Simulation summary

## NiMnCl4 (P2/m)
r²SCAN+U+rVV10 shifted to the HSE06 gap results
real part of the refractive index for E ∥ c at 589 nm: 1.86
index of refraction along a at a wavelength of 589 nm: 1.91
RI at 589 nm (along b): 1.92

## AgAlSeS (#9)
r²SCAN shifted to the HSE06 gap results
principal refractive index at 589 nm (axis inclined 17° to c): 2.42
RI at 589 nm (along b): 2.49
index of refraction at 20° to the a-axis for a wavelength of 589 nm: 2.50

## UNb3O10 (#70)
r²SCAN+U shifted to the HSE06 gap results
index of refraction along a at a wavelength of 589 nm: 2.29
RI at 589 nm (along b): 2.28
real part of the refractive index for E ∥ c at 589 nm: 2.36

## C17H13ClO2 (#4)
r²SCAN+rVV10 shifted to the HSE06 gap results
RI at 589 nm (along b): 1.76
principal refractive index at 589 nm (axis inclined 35° to c): 1.78
index of refraction at 43° to the a-axis for a wavelength of 589 nm: 1.98

## BaAl4Se7 (#7)
r²SCAN+rVV10 shifted to the HSE06 gap results
RI at 589 nm (along b): 2.43
refractive index n for 589 nm light polarised normal to (001): 2.45
index of refraction along a at a wavelength of 589 nm: 2.47

## LiVSi2O6 (#15)
r²SCAN+U shifted to the HSE06 gap results
principal refractive index at 589 nm (axis inclined 35° to c): 1.70
RI at 589 nm (along b): 1.76
index of refraction at 15° to the a-axis for a wavelength of 589 nm: 1.77

## Cs2As3 (#69)
r²SCAN+rVV10 shifted to the HSE06 gap results
index of refraction along a at a wavelength of 589 nm: 1.57
RI at 589 nm (along b): 2.09
real part of the refractive index for E ∥ c at 589 nm: 1.13

## nickel(II) sulfate (NiSO4) (#11)
r²SCAN+U+rVV10 shifted to the HSE06 gap results
refractive index at 589 nm for light polarized nearly perpendicular to the ab plane: 1.65
RI at 589 nm (along b): 1.77
index of refraction at 7° to the a-axis for a wavelength of 589 nm: 1.78
measured: NiSO4 (Cmcm): refractive index 1.723 (powder, at 589 nm, greatest principal value, grain immersion in white light)

## Rb2(H3PO4)(SeO4) (Pc)
r²SCAN shifted to the HSE06 gap results
principal refractive index at 589 nm (axis inclined 19° to c): 1.53
index of refraction at 57° to the a-axis for a wavelength of 589 nm: 1.56
RI at 589 nm (along b): 1.57

## K3Li2ZnF8 (C2/m)
r²SCAN shifted to the HSE06 gap results
RI at 589 nm (along b): 1.38
principal refractive index at 589 nm (axis inclined 23° to c): 1.44
index of refraction at 27° to the a-axis for a wavelength of 589 nm: 1.75

## Ca2La4Ti5O18 (R-3m)
r²SCAN shifted to the HSE06 gap results
ordinary-ray index of refraction at a wavelength of 589 nm: 2.34
real part of the refractive index for E ∥ c at 589 nm: 2.30

## C12H26Br2N2O2 (#2)
r²SCAN+rVV10 shifted to the HSE06 gap results
principal refractive index at 589 nm (axis inclined 17° to c): 1.64
index of refraction at 23° to the a-axis for a wavelength of 589 nm: 1.66
RI at 589 nm (vibration direction 15° from b): 1.67